Calculated properties

Crystal & Space group & System & Theory & Volume [Å³/atom] & observed \\
\hline
Li2NiBr5 & Cm & biaxial ε∥ = +1.6%, (010) plane & DFT (PBEsol) & 25 & - \\
C2H6Hg & P21/c & 0.5 GPa & PET-OMat-S+D3(BJ) (machine-learned potential) & 10 & - \\
Ta2TiSi3C6 & P3m1 & biaxial ε∥ = +2%, (11-20) plane & DFT (PBEsol) & 12 & - \\
Cu2AgSb & P4/mmm & - & DFT (r2SCAN) & 16 & - \\
TiO2 (titanium dioxide) & P63/mmc & 6 GPa & MACE-MPA-0 (machine-learned potential) & 23 & TiO2 (P42/mnm) at ambient pressure: volume 10.40 Å³/atom (diffraction) \\
Au7Cu & Fmmm & - & DFT (PBEsol) & 16 & - \\
Rb2LiNF6 & Fm-3m & - & PET-MAD-S 1.6 (machine-learned potential) & 13 & - \\
CuGa4MnSe8 & R3m & - & DFT (r2SCAN) & 22 & - \\
AlWTiHf2N5 & Imm2 & under uniaxial strain of -2% in the [010] direction & DFT (r2SCAN) & 10 & - \\
KGdSSe & R3m & - & DFT (r2SCAN) & 28 & - \\
Cu5RuAl6 & Cmmm & - & vdW-DF3-opt1 & 13 & - \\
Sc2TlInSe4 & P2/m & - & DFT (LDA) & 24 & - \\
Li2MgHgF6 & P4/mmm & - & rev-vdW-DF2 & 16 & - \\
Zn4SSe3 & Pmn21 & - & DFT (PBEsol) & 22 & - \\
Cs3MoO3H3 & R3 & - & MACE-MPA-0 (machine-learned potential) & 21 & - \\
C8H6N2O2Te4 & P-1 & -3% biaxial strain in the (010) plane & rVV10 & 14 & - \\
YLu2Cu3 & P4/mmm & - & DFT (PBEsol) & 19 & - \\
TaIr & Cmcm & - & OFR2 & 16 & TaIr (Pmma): volume 15.47 Å³/atom (diffraction) \\
La4SbTe3 & Cmmm & - & HSE12s & 34 & - \\
W2MoS2Se2Te2 & P3m1 & biaxial ε∥ = +1.5%, (0001) plane & rev-vdW-DF2 & 22 & - \\
TaMo2S2Se4 & P3m1 & - & rev-vdW-DF2 & 21 & - \\
In7AsSb6 & I-4m2 & - & PET-OMAD-S (machine-learned potential) & 34 & - \\
Ba2SrCaS4 & P-1 & - & PET-OMat-S+D3(BJ) (machine-learned potential) & 29 & - \\
PbZn7S7Se & P3m1 & - & PET-MAD-S 1.6 (machine-learned potential) & 21 & - \\
Mg2SnCdSe4 & C2/m & biaxial ε∥ = -0.75%, (010) plane & DFT (r2SCAN) & 23 & - \\
Th3P4-type La3Te4 & - & under uniaxial strain of -2% in the [110] direction & DFT (PBEsol) & 31 & unstrained La3Te4 (I-43d): volume 31.79 Å³/atom (diffraction) \\
Ru2In3Pb & Pmna & - & r²SCAN+SOC & 22 & - \\
Mg3Hg4Se2Te5 & R3m & under uniaxial strain of -1.6% in the [0001] direction & BEEF-vdW & 34 & - \\
PbVO2H & P4/mmm & - & DFT (PBEsol) & 11 & - \\
CdBiP & C2 & - & DFT (r2SCAN) & 28 & - \\
C3H5NS2 & P-1 & - & MACE-MPA-0+D3(BJ) (machine-learned potential) & 11 & volume 11.34 Å³/atom (120 K, diffraction) \\
YZnAl & P63/mmc & biaxial ε∥ = -1.2%, (0001) plane & SG4 & 20 & - \\